With vdW-DF-cx, we obtain for wurtzite CdS in P6₃mc, hexagonal (strained +1.5% in shear between [0001] and [11̄00]) (remark: without LO-TO splitting) a top optical phonon of 296 cm-1. Experimentally, CdS (F-43m) has a highest zone-centre phonon of 246 cm⁻¹ (film, 4.1 nm, 100 K, in situ resonant Raman).

With BLYP, we obtain for VPt intermetallic in Pm3̄m, cubic (at the lattice parameters of VRu) (remark: without LO-TO splitting) a top optical phonon of 179 cm-1.

With r2SCAN meta-GGA, we obtain for InGa2AlAs4 in Amm2 (-1% uniaxial strain along [100]) (remark: without LO-TO splitting) a top optical phonon of 355 cm-1.

Calculations on the indium cadmium fluoride In₂CdF₄ in I4/mmm, tetragonal (under biaxial strain of +2.4% in the (001) plane) with DFT-LDA (remark: without LO-TO splitting) yield a top optical phonon of 370 cm-1.